Computed values

Q: What does DFT-HSE06 give for Rb2H2Te [C2/c]?
A: The computed band gap is 3.88 eV.

Task: estimate the PET-OMAD-S (machine-learned potential) result for C4N2TiV5 [C2].
Answer: shear modulus (Hill average) 172.1 GPa, Young's modulus (Hill average) 426.8 GPa, highest zone-centre vibration of the computed cell 706.0 cm⁻¹, energy of mixing from Ti3C2N and V3C2N in the Immm structure 4.012 meV/atom, Poisson's ratio (Hill average) 0.240 and longitudinal speed of sound in a polycrystal 9.202 km/s

Task: estimate the r2SCAN+rVV10 result for CrSeTe [P3m1].
Answer: magnetic moment 0.82 μB per atom

Task: estimate the PET-OMat-S+D3(BJ) (machine-learned potential) result for stibnite (S3Sb2) [Pnma] (remark: without LO-TO splitting).
Answer: highest zone-center phonon 324 cm⁻¹

Q: What does r2SCAN+SOC give for Ti2Se [P63/mmc]?
A: The density of states within about 0.2 eV of the Fermi level is 0.669 states/eV per atom.

Q: What does PET-OMat-S+D3(BJ) (machine-learned potential) give for GaS [R3m] (+1.5% biaxial strain in the (0001) plane)?
A: The volume is 21.9 Å³ per atom.
In experiments on unstrained GaS (P63/mmc), the volume is 21.57 Å³/atom (diffraction).

Task: estimate the DFT-PBEsol result for Pt2CoAl3 [P4/mmm] (-0.75% uniaxial strain along [110]).
Answer: density of states within about 0.2 eV of the Fermi level 0.488 states/eV per atom, energy relative to the unstrained cell 0.253 meV/atom and uniaxial stress, positive in tension -1.274 GPa

Q: What does BEEF-vdW give for BaCu2Rh [R-3m]?
A: The formation energy is -0.15 eV per atom.

Q: What does r2SCAN+D3(BJ)-ATM give for Au4O3 [I41/amd]?
A: The volume is 16.4 Å³ per atom.

Task: estimate the DFT-r2SCAN result for Cd4S7Zn3 [R3m].
Answer: formation energy -0.87 eV per atom

Task: estimate the DFT-r2SCAN result for C4MoNbTi2 [P4mm].
Answer: formation energy -0.71 eV per atom

Q: What does HSE06+BSE give for 2H-SZn?
A: The refractive index at 589 nm with excitons is 2.585.
Experimentally, SZn (phase not stated) has a refractive index of 2.36 (Ag-activated scintillator).

Q: What does DFT-HSE06 give for LaO8TaTi2 [I-4m2]?
A: The computed smallest direct gap is 4.192 eV.

Q: What does GFN1-xTB (tight binding) give for SnGe3Si8 [P3m1]?
A: The lowest optical phonon at the zone centre (negative if imaginary) is 33.11 cm⁻¹.

Task: estimate the HSE06+D3(BJ) result for SSe3SnTa [P3m1].
Answer: formation energy -0.56 eV per atom

Q: What does GFN1-xTB (tight binding) give for In4AlN5 [R3m]?
A: The shear modulus (Hill average) is 32.32 GPa, the Young's modulus (Hill average) is 85.37 GPa, the elastic constant C11 is 124.7 GPa, the elastic constant C12 is 57.80 GPa, the elastic constant C13 is 54.17 GPa and the elastic constant C33 is 133.2 GPa.

Q: What does Stillinger-Weber (force field) give for ordered Zn0.25Hg0.75S0.5Se0.5 [C2]?
A: The shear modulus (Hill average) is 23.82 GPa, the Young's modulus (Hill average) is 63.62 GPa, the highest zone-centre vibration of the computed cell is 409.2 cm⁻¹, the energy of mixing from Hg2SSe and Zn2SSe in the I-42d structure is 7.179 meV/atom, the Poisson's ratio (Hill average) is 0.335 and the longitudinal speed of sound in a polycrystal is 3.623 km/s.

Q: What does AM05 give for Pt3Cd [Pm-3m] (remark: doubtful: differences from other cells or methods may come from unequal k-meshes, smearings or other settings)?
A: The lowest optical phonon at the zone centre (negative if imaginary) is 118.2 cm⁻¹.

Q: What does DFT-r2SCAN give for Ca2Ta2O7 [Fd-3m] (-1.5% uniaxial strain along [111])?
A: The static dielectric constant is 63.8.
In experiments on unstrained Ca2Ta2O7 (monoclinic weberite polytype), the static permittivity is 22.6 (ceramic, microwave frequency, corrected for porosity).

Q: What does PBEsol+U give for ordered CaCuSi0.5Ge0.5 [P-6m2]?
A: The density of states within about 0.2 eV of the Fermi level is 0.794 states/eV per atom.

Task: estimate the MS2 result for AgAuBaSr [F-43m].
Answer: volume 30.2 Å³ per atom

Q: What does DFT-r2SCAN give for As3N4O4Sb [P1]?
A: The mean distance from As to its 4 nearest neighbours is 1.747 Å.

Q: What does DFT-r2SCAN give for As2Pd2Sr [I4/mmm]?
A: The volume is 19.9 Å³ per atom.

Task: estimate the DFT-HSE06 result for As2CaRhRu [I-4m2].
Answer: bulk modulus 109 GPa